Calculated properties

Calculations on hafnon (HfO4Si) with r2SCAN0 yield a calculated E_gap of 8.48 eV. Measurements on HfO4Si (amorphous) find a band gap of 6.0 eV. With DFT-HSE06, we obtain for FLuO3Se (P2_1/m, #11) a calculated E_gap of 5.54 eV. Calculations on Ti8Si (C2/m) with DFT-r2SCAN yield a calculated E_gap of 0.00 eV. With DFT-r2SCAN, we obtain for GdNiZn (Pnma, #62) a calculated E_gap of 0.00 eV. Calculations on rocksalt BaSe (Fm-3m, #225) with DFT-HSE06 yield a calculated E_gap of 2.81 eV. Measurements on it find a band gap of 3.58 eV. With DFT-HSE06, we obtain for Tl3Al13S21 (Cm) a calculated E_gap of 4.11 eV. Calculations on Se7TeZn8 (F-43m, #216) with DFT-HSE06 yield a calculated E_gap of 2.13 eV. With G0W0 with spin-orbit coupling, we obtain for BiInSe3 (R3m, #160) a calculated E_gap of 0.56 eV. When BiInSe3 (alloy, R-3m) is measured, the band gap is 0.85 eV (film, optical). With DFT-HSE06, we obtain for Y3Cu4ScW8O32 (C2) a calculated E_gap of 2.37 eV. Calculations on AlAsGaP (R3m, #160) with r2SCAN+rVV10 yield a calculated E_gap of 1.57 eV. Calculations on AlLi2Ni3O6 (C2, #5) with DFT-HSE06 yield a calculated E_gap of 2.13 eV. With evGW0, we obtain for O6Sc3Y (Ibca, #73) a calculated E_gap of 6.92 eV. With HSEsol, we obtain for In6O12W (R-3, #148) a calculated E_gap of 3.83 eV. Calculations on chalcopyrite CdP2Sn with DD-RSH-CAM with spin-orbit coupling yield a calculated E_gap of 1.22 eV. Experiment gives it a band gap of 1.2 eV. With DFT-HSE06, we obtain for AlGeLiTe4 (I-4, #82) a calculated E_gap of 1.36 eV. Calculations on BHf5Sb3 (P6_3/mcm, #193) with DFT-r2SCAN yield a calculated E_gap of 0.00 eV. With DFT-HSE06, we obtain for PbSnTe2 (R-3m, #166) a calculated E_gap of 0.67 eV. With DFT-r2SCAN, we obtain for AlCo4Fe (C2/m, #12) a calculated E_gap of 0.00 eV. With r2SCAN+rVV10, we obtain for In2NiSn4Y2 (Cmmm, #65) a calculated E_gap of 0.00 eV. Calculations on Al2O6Sr3 (R32, #155) with DFT-r2SCAN yield a calculated E_gap of 4.40 eV. As measured, Al2O6Sr3 (Pa-3) has a band gap of 6.3 eV. Calculations on CuGaInLiTe4 (I-4, #82) with r2SCAN+rVV10 yield a calculated E_gap of 1.19 eV. With DFT-r2SCAN, we obtain for Ge17InN18Zr36 (P-6m2, #187) a calculated E_gap of 0.00 eV. Calculations on O5TiTm2 (Cmcm, #63) with DFT-HSE06 (remark: 4f levels left out) yield a calculated E_gap of 4.91 eV. With DFT-HSE06, we obtain for Bi7O28Si8Ti (P1, #1) a calculated E_gap of 2.85 eV. Calculations on 2H delafossite AgInO2 with evGW0 yield a calculated E_gap of 1.99 eV. In the lab, AgInO2 (3-layer polytype, R-3m) shows a band gap of 2.1 eV (powder, diffuse reflectance). Calculations on HfS3 (P2_1/m, #11) with an optimally tuned hybrid with spin-orbit coupling yield a calculated E_gap of 2.26 eV. When HfS3 (P21/m) is measured, the optical gap is 2.8 eV (ZrSe3 type, optical absorption). With GW (G0W0 from r2SCAN), we obtain for KHC5O4S2 (P21/c) a calculated E_gap of 3.17 eV. Calculations on FeGa3 (P4_2/mnm, #136) with DFT-HSE06 yield a calculated E_gap of 0.97 eV. With DFT-HSE06, we obtain for Hg8RhSe12Zn3 (P1, #1) a calculated E_gap of 0.48 eV. With DFT-HSE06, we obtain for Sb4SeTe2 (R-3m, #166) a calculated E_gap of 0.00 eV. With DFT-r2SCAN, we obtain for LiRuSb (P4/nmm) a calculated E_gap of 0.00 eV. Calculations on Ga2GeMgN4 (Pmn2_1, #31) with G0W0 with spin-orbit coupling yield a calculated E_gap of 3.99 eV.